DFT results

Lu₂VAsS₈ (I4̄m2, no. 119) was studied in PBEsol, where its direction-averaged hole mass mh (harmonic mean) equals 1.128 m0.
The (10-10) surface of TaMo3N4 (P-3m1) (4.9 Å film) was studied in WC, where its average DOS within approximately ±0.2 eV of the Fermi level equals 0.464 states/eV per atom.
Within PW91, the (110) surface plane of Lu₂Si₂O₇ (C2/m, no. 12) (thickness t = 5.3 Å) is found to have a computed E_gap of 3.60 eV. Measurements on bulk Lu2Si2O7 (C2/m) find an optical gap of 7.15 eV (10 K, exciton peak in synchrotron VUV luminescence excitation).
Within PBEsol, the (010) surface plane of M'-type LuTaO₄ (thickness t = 10.8 Å) is found to have an E_surf of 0.72 J/m².
Within PBE, the (100) surface plane of GaPSe₄ (I4̄, no. 82) (thickness t = 9.0 Å) is found to have an IP of 5.83 eV.
The (112̄0) surface plane of magnesium cadmium zinc oxide MgCdZnO₃ (P3m1, no. 156) (thickness t = 5.0 Å) was studied in PBEsol, where its IP equals 5.64 eV.
Na₃PSe₄ (P4̄2₁c, no. 114) was studied in PBE, where its K0 equals 20 GPa.
Within HSE06@PBE, the indium gallium sulfide InGaS₃ (Cm, no. 8) is found to have a computed smallest valence-to-conduction band gap at the same k-point of 1.630 eV. When InGaS3 (P61) is measured, the band gap is 2.73 eV (imaging spectroscopic ellipsometry).
The (110) surface plane of chalcopyrite CuAlTe₂ (thickness t = 10.8 Å) was studied in PBE, where its IP equals 5.04 eV.
Within WC, the Bi-Pd compound BiPd (P6₃/mmc, no. 194) (remark: doubtful: it includes the strain energy of another functional's geometry) is found to have a formation energy of -0.26 eV/atom.
A nanosheet of TaMoAs₂I₂ (Cm, no. 8) (layer number N = 1) was studied in PBE+D3(BJ), where its avg. NN distance rNN equals 2.642 angstrom, its vertical distance between the top and bottom atoms equals 3.554 angstrom, its a equals 3.511 angstrom and its b lattice parameter equals 6.098 angstrom.
A neutral Se-on-S antisite defect (site 5 of 5) in Mo₄S₅Se₃ (P3m1, no. 156) (36-atom simulation cell) was studied in PBE+D3(BJ), where its average nearest-neighbor outward relaxation at the defect site equals 0.042 angstrom and its displacement d_max of the most displaced host atom equals 0.047 angstrom.